Q: What does HSE03 give for a 2D sheet of HfSeTe (under an in-plane biaxial strain of +2.4%) (remark: doubtful)?
A: The ionization potential is 5.23 eV.

Q: What does DFT-LDA give for PbZrNAs (P3m1)?
A: The volume is 21.2 Å³ per atom.

Task: estimate the DFT (r2SCAN) result for L12 ScAl<sub>3</sub>.
Answer: volume 17.1 Å³ per atom

Task: estimate the DFT (PBE) result for AuVO2 (R-3m).
Answer: volume 16.1 Å³ per atom

Task: estimate the DFT (PBEsol) result for Y<sub>2</sub>SiWO<sub>8</sub> (I-4) (uniaxial [001] strain of +1%).
Answer: mean electron effective mass 2.04 electron masses

Task: estimate the DFT (PBEsol) result for VMnAlC (P-3m1) (P3m1 order with 0% unlike pairs) (remark: doubtful: it includes the strain energy of another functional's geometry).
Answer: energy relative to the P-6m2 order -14.91 meV/atom

Q: What does DFT (PBEsol) give for CaPb<sub>2</sub>Zr<sub>3</sub>O<sub>9</sub> (Amm2)?
A: The lattice constant a is 12.31 Å, the lattice constant b is 5.821 Å, the lattice constant c is 5.997 Å, the density is 6.741 g/cm³ and the mean distance to the nearest neighbour is 2.086 Å.

Q: What does DFT (PBEsol) give for Pb<sub>2</sub>AsTaO<sub>6</sub> (Amm2)?
A: The hole mass (harmonic mean over directions) is 0.340 m_e.

Task: estimate the DFT (PBE) result for TlGaSeTe (Amm2).
Answer: density 6.624 g/cm³, mean distance to the nearest neighbour 2.734 Å, lattice constant a 6.716 Å, lattice constant b 11.99 Å and lattice constant c 11.97 Å

Q: What does PBE+D3 give for anti-CdCl2-type Cs<sub>2</sub>O (at 0.5 GPa)?
A: The volume is 33.5 Å³ per atom.
In experiments on Cs2O (R-3m) at ambient pressure, the volume is 33.10 Å³/atom (diffraction).

Q: What does DFT (r2SCAN) give for Y<sub>2</sub>FeCo<sub>3</sub>B<sub>4</sub> (C222)?
A: The volume is 11.9 Å³ per atom.

Task: estimate the PBE+U result for Ba2Hg3Ni7O14 (C2/m).
Answer: net magnetic moment 0.15 μB per atom